Simulation summary

According to r2SCAN meta-GGA, Fe2Al3Si (iron aluminum silicide) (#227) has a mean linear thermal expansion (1000 K) of 12.1 ppm/K and a mean linear thermal expansion (1300 K) of 12.0 ppm/K.
According to r2SCAN+rVV10, ScSb3Te6 (#166) has a mean linear thermal expansion (100 K) of 12.1 ppm/K, a mean linear thermal expansion (200 K) of 13.6 ppm/K, a mean linear thermal expansion (300 K) of 14.0 ppm/K, a mean linear thermal expansion (400 K) of 14.1 ppm/K, a mean linear thermal expansion (500 K) of 14.1 ppm/K and a mean linear thermal expansion (700 K) of 14.2 ppm/K.
At the r2SCAN meta-GGA level, Zr3AlN (zirconium aluminum nitride) (#63) shows a mean linear thermal expansion (100 K) of 3.4 ppm/K, a mean linear thermal expansion (200 K) of 5.8 ppm/K, a mean linear thermal expansion (300 K) of 6.7 ppm/K, a mean linear thermal expansion (400 K) of 7.2 ppm/K, a mean linear thermal expansion (500 K) of 7.4 ppm/K and a mean linear thermal expansion (700 K) of 7.5 ppm/K.
At the r2SCAN meta-GGA level, forsterite (magnesium orthosilicate) shows a mean linear thermal expansion (1000 K) of 12.0 ppm/K and a mean linear thermal expansion (1300 K) of 12.2 ppm/K.
According to r2SCAN meta-GGA, Ti2Ge3Si (#51) has a mean linear thermal expansion (100 K) of 5.7 ppm/K, a mean linear thermal expansion (200 K) of 9.6 ppm/K, a mean linear thermal expansion (300 K) of 10.8 ppm/K, a mean linear thermal expansion (400 K) of 11.3 ppm/K, a mean linear thermal expansion (500 K) of 11.5 ppm/K and a mean linear thermal expansion (700 K) of 11.7 ppm/K.
At the r2SCAN meta-GGA level, V2P (divanadium phosphide) (#62) shows a mean linear thermal expansion (1000 K) of 9.5 ppm/K.
At the r2SCAN meta-GGA level, BaGa2B2O7 (#63) shows a mean linear thermal expansion (200 K) of 5.6 ppm/K, a mean linear thermal expansion (300 K) of 6.8 ppm/K, a mean linear thermal expansion (400 K) of 7.4 ppm/K, a mean linear thermal expansion (500 K) of 7.8 ppm/K, a mean linear thermal expansion (700 K) of 8.3 ppm/K and a mean linear thermal expansion (1000 K) of 8.6 ppm/K.
At the r2SCAN meta-GGA level, Ti5Al2C3 (R-3m) shows a mean linear thermal expansion (1000 K) of 8.3 ppm/K and a mean linear thermal expansion (1300 K) of 8.4 ppm/K.
At the r2SCAN meta-GGA level, intermetallic CaHg2 (#191) shows a mean linear thermal expansion (100 K) of 25.0 ppm/K, a mean linear thermal expansion (200 K) of 28.0 ppm/K and a mean linear thermal expansion (300 K) of 28.0 ppm/K.
According to r2SCAN meta-GGA, SnS2 (tin disulfide) (#227) has a mean linear thermal expansion (1000 K) of 10.0 ppm/K and a mean linear thermal expansion (1300 K) of 10.1 ppm/K.
According to r2SCAN meta-GGA, cubic strontium fluoride has a mean linear thermal expansion (1000 K) of 19.4 ppm/K.
According to r2SCAN meta-GGA, BaAl4Sb2O12 (#87) has a mean linear thermal expansion (1000 K) of 8.2 ppm/K and a mean linear thermal expansion (1300 K) of 8.3 ppm/K.
At the r2SCAN meta-GGA level, InAlP2 (indium aluminum phosphide) (#122) shows a mean linear thermal expansion (1000 K) of 5.4 ppm/K and a mean linear thermal expansion (1300 K) of 5.5 ppm/K.
At the r2SCAN meta-GGA level, bcc vanadium shows a mean linear thermal expansion (1000 K) of 9.7 ppm/K and a mean linear thermal expansion (1300 K) of 10.0 ppm/K.
According to r2SCAN+rVV10, CuAlTe2 (I-42d) has a mean linear thermal expansion (1000 K) of 8.8 ppm/K and a mean linear thermal expansion (1300 K) of 8.8 ppm/K.
At the r2SCAN meta-GGA level, Ag2AlBSe4 (I-4) shows a mean linear thermal expansion (100 K) of 4.0 ppm/K, a mean linear thermal expansion (200 K) of 6.6 ppm/K, a mean linear thermal expansion (300 K) of 7.7 ppm/K, a mean linear thermal expansion (400 K) of 8.2 ppm/K, a mean linear thermal expansion (500 K) of 8.4 ppm/K and a mean linear thermal expansion (700 K) of 8.6 ppm/K.
According to r2SCAN meta-GGA, cobalt triantimonide skutterudite has a mean linear thermal expansion (100 K) of 5.4 ppm/K, a mean linear thermal expansion (200 K) of 7.9 ppm/K, a mean linear thermal expansion (300 K) of 8.5 ppm/K, a mean linear thermal expansion (400 K) of 8.8 ppm/K, a mean linear thermal expansion (500 K) of 8.9 ppm/K and a mean linear thermal expansion (700 K) of 9.0 ppm/K. When it is measured, the linear thermal expansion coefficient is 9.9 10⁻⁶/K (skutterudite, 300 to 800 K, synchrotron powder XRD).
At the r2SCAN meta-GGA level, anatase TiO2 (I41/amd) shows a mean linear thermal expansion (100 K) of 1.9 ppm/K, a mean linear thermal expansion (200 K) of 4.6 ppm/K, a mean linear thermal expansion (300 K) of 6.1 ppm/K, a mean linear thermal expansion (400 K) of 6.9 ppm/K, a mean linear thermal expansion (500 K) of 7.4 ppm/K and a mean linear thermal expansion (700 K) of 7.8 ppm/K. Measurements on it find a linear thermal expansion coefficient of 10.2 10⁻⁶/K (anatase, polycrystal).
At the r2SCAN meta-GGA level, β-gallium oxide (#12) shows a mean linear thermal expansion (100 K) of 1.5 ppm/K, a mean linear thermal expansion (200 K) of 3.8 ppm/K, a mean linear thermal expansion (300 K) of 5.3 ppm/K, a mean linear thermal expansion (400 K) of 6.1 ppm/K, a mean linear thermal expansion (500 K) of 6.6 ppm/K and a mean linear thermal expansion (700 K) of 7.1 ppm/K. Experiment gives it a linear thermal expansion coefficient of 3.65 10⁻⁶/K (295 K, powder X-ray diffraction).
According to r2SCAN meta-GGA, BaY2ZnO5 (barium yttrium zinc oxide) (#62) has a mean linear thermal expansion (1000 K) of 12.6 ppm/K and a mean linear thermal expansion (1300 K) of 12.7 ppm/K.
According to r2SCAN meta-GGA, B-vanadium pentoxide (#15) has a mean linear thermal expansion (1000 K) of 9.9 ppm/K.
At the r2SCAN meta-GGA level, Cu2ZnSnS4 (I-42m) shows a mean linear thermal expansion (1000 K) of 10.8 ppm/K and a mean linear thermal expansion (1300 K) of 10.9 ppm/K.
At the r2SCAN meta-GGA level, rhombohedral barium titanate shows a mean linear thermal expansion (1000 K) of 10.5 ppm/K and a mean linear thermal expansion (1300 K) of 10.5 ppm/K.
According to r2SCAN meta-GGA, orthorhombic lanthanum indate has a mean linear thermal expansion (100 K) of 3.7 ppm/K, a mean linear thermal expansion (200 K) of 6.4 ppm/K, a mean linear thermal expansion (300 K) of 7.8 ppm/K, a mean linear thermal expansion (400 K) of 8.4 ppm/K, a mean linear thermal expansion (500 K) of 8.7 ppm/K and a mean linear thermal expansion (700 K) of 9.1 ppm/K. In the lab, it shows a linear thermal expansion coefficient of 8.4 10⁻⁶/K (polycrystal, 300 to 1100 K, quartz dilatometer).
According to r2SCAN meta-GGA, Y3ScO6 (Ia-3) has a mean linear thermal expansion (1000 K) of 9.0 ppm/K and a mean linear thermal expansion (1300 K) of 9.0 ppm/K.
According to r2SCAN meta-GGA, Cu2ScO4 (copper scandium oxide) (#88) has a mean linear thermal expansion (1000 K) of 10.0 ppm/K and a mean linear thermal expansion (1300 K) of 10.1 ppm/K.
According to r2SCAN meta-GGA, MnRhAs (manganese rhodium arsenide) (#189) has a mean linear thermal expansion (100 K) of 9.6 ppm/K, a mean linear thermal expansion (200 K) of 12.8 ppm/K, a mean linear thermal expansion (300 K) of 13.6 ppm/K, a mean linear thermal expansion (400 K) of 13.9 ppm/K, a mean linear thermal expansion (500 K) of 14.1 ppm/K and a mean linear thermal expansion (700 K) of 14.3 ppm/K.
At the r2SCAN meta-GGA level, Gd3RuO7 (gadolinium ruthenium oxide) (#36) shows a mean linear thermal expansion (200 K) of 1.6 ppm/K, a mean linear thermal expansion (300 K) of 2.8 ppm/K, a mean linear thermal expansion (400 K) of 3.4 ppm/K, a mean linear thermal expansion (500 K) of 3.7 ppm/K, a mean linear thermal expansion (700 K) of 4.0 ppm/K and a mean linear thermal expansion (1000 K) of 4.2 ppm/K.
According to r2SCAN meta-GGA, SrSc2S4 (Pnma) has a mean linear thermal expansion (100 K) of 6.4 ppm/K, a mean linear thermal expansion (200 K) of 10.1 ppm/K, a mean linear thermal expansion (300 K) of 11.3 ppm/K, a mean linear thermal expansion (400 K) of 11.7 ppm/K, a mean linear thermal expansion (500 K) of 11.9 ppm/K and a mean linear thermal expansion (700 K) of 12.1 ppm/K.
According to r2SCAN+U, CaV2O5 (calcium vanadium oxide) (#59) has a mean linear thermal expansion (100 K) of 4.8 ppm/K, a mean linear thermal expansion (200 K) of 8.3 ppm/K, a mean linear thermal expansion (300 K) of 9.9 ppm/K, a mean linear thermal expansion (400 K) of 10.7 ppm/K, a mean linear thermal expansion (500 K) of 11.1 ppm/K and a mean linear thermal expansion (700 K) of 11.6 ppm/K.
At the r2SCAN meta-GGA level, VP4 (vanadium tetraphosphide) (#15) shows a mean linear thermal expansion (1000 K) of 9.4 ppm/K.
According to r2SCAN meta-GGA, SrCuAs (strontium copper arsenide) (#194) has a mean linear thermal expansion (1000 K) of 15.1 ppm/K.